optB86b-vdW gives MoTiSe4 (space group P-3m1, trigonal) a density of electronic states g(E) within roughly 0.4 eV on either side of the Fermi level of 0.278 states/eV per atom.
MS2 predicts that ZrNbO4 (space group P21/m) (at 6 GPa) (remark: doubtful) has a density of electronic states g(E) within roughly 0.4 eV on either side of the Fermi level of 0.555 states/eV per atom.
DFT (PBE) gives NbTa5N6 (space group Cm, monoclinic) (uniaxial [010] strain of -1%) (remark: doubtful) a density of electronic states g(E) within roughly 0.4 eV on either side of the Fermi level of 0.115 states/eV per atom.
DFT (LDA) gives NbVO4 (space group Pmma, orthorhombic) (uniaxial [010] strain of +1.5%) a density of electronic states g(E) within roughly 0.4 eV on either side of the Fermi level of 0.450 states/eV per atom, a DOS spin polarization near EF of 42.02 % and a maximum site-projected spin moment of 1.401 Bohr magnetons.
DFT (PBE) predicts that SnMnCu2Se4 (space group Fmm2, orthorhombic) has a density of electronic states g(E) within roughly 0.4 eV on either side of the Fermi level of 0.236 states/eV per atom, a DOS spin polarization near EF of 11.54 % and a maximum site-projected spin moment of 4.122 Bohr magnetons.
DFT (LDA) predicts that V2SeTe3 (space group P-3m1) (on the lattice of W2SeTe3) has a density of electronic states g(E) within roughly 0.4 eV on either side of the Fermi level of 0.774 states/eV per atom, a DOS spin polarization near EF of -14.28 % and a maximum site-projected spin moment of 0.655 Bohr magnetons.
DFT (PBE) gives NaFeMnO4 (space group Imma) (+1.5% uniaxial strain along [001], other dimensions held) a density of electronic states g(E) within roughly 0.4 eV on either side of the Fermi level of 0.351 states/eV per atom, a DOS spin polarization near EF of -10.33 %, a maximum site-projected spin moment of 3.834 Bohr magnetons, a strain energy of 1.095 meV atom⁻¹ and an applied uniaxial stress (σ > 0 for tension) of 2.364 GPa.
DFT (PBE) gives β-Ta (space group P4_2/mnm, tetragonal) (-1% equibiaxial strain in (001)) a density of electronic states g(E) within roughly 0.4 eV on either side of the Fermi level of 0.885 states/eV per atom, a strain energy of 3.498 meV atom⁻¹ and an average in-plane stress (σxx + σyy)/2 (tensile > 0) of -2.879 GPa.
revTPSS predicts that NbWAl10 (space group P312) (-0.75% biaxial strain in the (0001) plane) (remark: doubtful) has a density of electronic states g(E) within roughly 0.4 eV on either side of the Fermi level of 0.304 states/eV per atom.
DFT (LDA) predicts that Ru2Sc2AsP (space group P-6, hexagonal) has a density of electronic states g(E) within roughly 0.4 eV on either side of the Fermi level of 0.389 states/eV per atom.
PBE+D3(BJ) gives TaMo3S8 (space group P-6m2) (-1% biaxial strain in the (0001) plane) a density of electronic states g(E) within roughly 0.4 eV on either side of the Fermi level of 0.174 states/eV per atom, a strain energy of 3.319 meV atom⁻¹ and an average in-plane stress (σxx + σyy)/2 (tensile > 0) of -2.940 GPa.
DFT (PBEsol) gives Zr5Ge3 (space group P6_3/mcm, hexagonal) (uniaxial [0001] strain of +1%) a density of electronic states g(E) within roughly 0.4 eV on either side of the Fermi level of 0.526 states/eV per atom and an applied uniaxial stress (σ > 0 for tension) of 2.283 GPa.
DFT (LDA) predicts that NiIrSi4 (space group C2/m, monoclinic) has a density of electronic states g(E) within roughly 0.4 eV on either side of the Fermi level of 0.206 states/eV per atom.
DFT (PBE) predicts that Fe5CdO8 (space group F-43m) has a density of electronic states g(E) within roughly 0.4 eV on either side of the Fermi level of 0.540 states/eV per atom, a DOS spin polarization near EF of -40.17 % and a maximum site-projected spin moment of 3.828 Bohr magnetons.
DFT (PBEsol) predicts that CeC3O6H3 (space group R3m, rhombohedral) (+1% equibiaxial strain in (0001)) (remark: doubtful) has a density of electronic states g(E) within roughly 0.4 eV on either side of the Fermi level of 0.504 states/eV per atom.
DFT (LDA) gives VMoO5 (space group P4/n) (+1.2% shear strain between [001] and [110]) a density of electronic states g(E) within roughly 0.4 eV on either side of the Fermi level of 0.233 states/eV per atom, a DOS spin polarization near EF of 24.87 % and a maximum site-projected spin moment of 0.603 Bohr magnetons. In experiments on unstrained VMoO5 (P4/n), the ordered moment is 0.41 μB (for V, 2 K, neutron powder diffraction).
DFT (r2SCAN) predicts that SrSiP (space group R3) (on the lattice of SrSiAs) (remark: doubtful: the average over energy may be far from the value at the Fermi level itself, and can even change the other way) has a density of electronic states g(E) within roughly 0.4 eV on either side of the Fermi level of 0.365 states/eV per atom.
DFT (PBE) predicts that MoVNb2Ta2N6 (space group P-6, hexagonal) (under uniaxial strain of +3% in the [0001] direction, other dimensions fixed) has a density of electronic states g(E) within roughly 0.4 eV on either side of the Fermi level of 0.380 states/eV per atom.
DFT (PBE) gives MoSTe (space group F-43m, cubic) (remark: doubtful: the average over energy may be far from the value at the Fermi level itself, and can even change the other way) a density of electronic states g(E) within roughly 0.4 eV on either side of the Fermi level of 0.697 states/eV per atom.
DFT (PBE) predicts that TiNbN2 (space group P4/mmm) has a density of electronic states g(E) within roughly 0.4 eV on either side of the Fermi level of 0.469 states/eV per atom.
optB88-vdW gives Y2Ni8GaAl (space group Cmmm) (+1% biaxial strain in the (010) plane, other dimensions held) a density of electronic states g(E) within roughly 0.4 eV on either side of the Fermi level of 0.654 states/eV per atom.
DFT (PBE) gives AlGaPd8Y2 (space group Cmmm, orthorhombic) a density of electronic states g(E) within roughly 0.4 eV on either side of the Fermi level of 0.372 states/eV per atom.
DFT (PBE) gives Co4RuSi10 (space group Immm, orthorhombic) a density of electronic states g(E) within roughly 0.4 eV on either side of the Fermi level of 0.422 states/eV per atom.
DFT (PBE) gives Os2RbO6 (space group Fd-3m, cubic) a density of electronic states g(E) within roughly 0.4 eV on either side of the Fermi level of 0.585 states/eV per atom.